Simulation summary

## orthorhombic ordered Ba0.5Sr0.5MgAg (space group Fmm2, orthorhombic)
DFT (PBEsol) results
volume per atom: 29 Å3/atom

## W2RuCo (space group P4/mmm)
DFT (PBEsol) results
volume per atom: 14 Å3/atom

## rhombohedral Hf4Mo (space group R-3m, rhombohedral)
HSE06 hybrid DFT results
volume per atom: 21 Å3/atom

## tetragonal Sr2CuPd3P4 (space group P-4m2, tetragonal)
PET-OMat-S (machine-learned potential) results
volume per atom: 18 Å3/atom

## Ti3MoAl2 (space group Cmmm), +3% biaxial strain in the (100) plane
EAM (force field) results
volume per atom: 18 Å3/atom

## orthorhombic YGe2 (space group Cmcm, orthorhombic)
BEEF-vdW results
volume per atom: 22 Å3/atom

## cubic Ba2LaCoO6 (space group Fm-3m, cubic)
r2SCAN meta-GGA results
volume per atom: 15 Å3/atom

## ZrTe3Se (space group Ama2)
SevenNet-l3i5 (machine-learned potential) results
volume per atom: 31 Å3/atom

## Sc3Cu4Si4 (space group Immm)
PET-OMat-S (machine-learned potential) results
volume per atom: 15 Å3/atom

## rock-salt CoO (space group Fm-3m), -1.6% biaxial strain in the (110) plane
SOGGA results
remark: not the ground state
volume per atom: 9 Å3/atom
observed: unstrained CoO (Fm-3m): volume = 9.71 Å³/atom (diffraction)

## Mn4Pt2CuAu (space group C222)
SevenNet-l3i5 (machine-learned potential) results
volume per atom: 14 Å3/atom

## rhombohedral double perovskite Ba2BiTaO6
r2SCAN meta-GGA results
volume per atom: 16 Å3/atom

## orthorhombic Sc4P3S (space group Cmmm, orthorhombic), biaxially strained by +1.6% in the (100) plane
SevenNet-0 (machine-learned potential) results
volume per atom: 19 Å3/atom

## trigonal ordered Mg0.5Cd0.25Zn0.25O (space group P3m1, trigonal)
optPBE-vdW results
volume per atom: 13 Å3/atom

## trigonal In3Ga4BSb8 (space group P3m1, trigonal)
DFT (PBEsol) results
volume per atom: 29 Å3/atom

## trigonal Ni2PtCu4Al3 (space group P3m1, trigonal), under 8 GPa pressure
SG4 results
volume per atom: 13 Å3/atom

## triclinic C17H10FN3O2 (space group P-1, triclinic)
PET-OMat-S+D3(BJ) (machine-learned potential) results
remark: doubtful: the cell isn't fully relaxed
volume per atom: 10 Å3/atom
observed: volume = 10.26 Å³/atom (293 K, diffraction)

## orthorhombic BNH5Cl (space group Cmc2_1, orthorhombic)
rev-vdW-DF2 results
volume per atom: 10 Å3/atom
observed: volume = 10.29 Å³/atom (150 K, diffraction)

## monoclinic RuAsP (space group P2/m, monoclinic)
DFT (PBEsol) results
volume per atom: 15 Å3/atom

## orthorhombic CoAu3In3Sn (space group Pmm2, orthorhombic), AFM, alternating (001) planes
DFT (PBEsol) results
volume per atom: 19 Å3/atom

## rhombohedral V3Mn3Sb2 (space group R32, rhombohedral)
DFT (PBEsol) results
volume per atom: 13 Å3/atom

## trigonal In5AlN6 (space group P3m1, trigonal)
GFN1-xTB (tight binding) results
volume per atom: 17 Å3/atom

## tetragonal ordered Mg0.2Cd0.4Hg0.4Se (space group I-4m2, tetragonal), biaxially strained by +1.6% in the (001) plane
PET-OMAD-S (machine-learned potential) results
volume per atom: 28 Å3/atom

## La2Ni3 (space group P-3m1)
MS-B86bl results
volume per atom: 23 Å3/atom
observed: La2Ni3 (Cmce): volume = 19.68 Å³/atom (diffraction)